Crystal & Symmetry & System & Theory & Remark & Highest zone-center phonon [cm⁻¹] & lab value \\
\hline
BiTeCl (bismuth tellurium chloride) & P6_3mc, #186 & - & r2SCAN+rVV10 & without LO-TO splitting & 196 & - \\
Cu2InAlO4 & P-3m1 & on the lattice of Cu2GaAlO4 & r2SCAN & without LO-TO splitting & 877 & - \\
FeMgSrH6 & F-43m, #216 & lattice fixed to that of BaMgFeH6 & SevenNet-0 (machine-learned potential) & without LO-TO splitting & 1862 & - \\
Mn2KAs2 & I4/mmm, #139 & - & MACE-MPA-0 (machine-learned potential) & not the ground state; without LO-TO splitting & 265 & - \\
Hg2SeTe & P-4m2 & - & LDA & without LO-TO splitting & 159 & - \\
cuprite red copper oxide & - & ε_[111] = -1.5%, uniaxial & MACE-MPA-0+D3(BJ) (machine-learned potential) & without LO-TO splitting & 635 & unstrained Cu2O (cuprite, Pn-3m): highest zone-centre phonon 605 cm⁻¹ (single crystal, infrared reflectance with Kramers-Kronig transformation) \\
Ti2MgBaO6 & R3m, #160 & - & SevenNet-l3i5+D3(BJ) (machine-learned potential) & without LO-TO splitting & 815 & - \\
plattnerite (plumbic oxide) & - & - & PBE & without LO-TO splitting & 577 & highest zone-centre phonon 653 cm⁻¹ (Raman) \\